Computed values

compound & space group & case & method & computed band gap [eV] & lab value \\
\hline
zinc blende CdTe & No. 216 & - & GW (G0W0 from PBE) & 1.5 & band gap 1.5 eV (bulk) \\
MgZnO$_2$ & No. 123 & +0.8% (110) biaxial strain & DFT-HSE06 & 3.4 & MgZnO2 (alloy, P63mc): band gap 4.5 eV (film) \\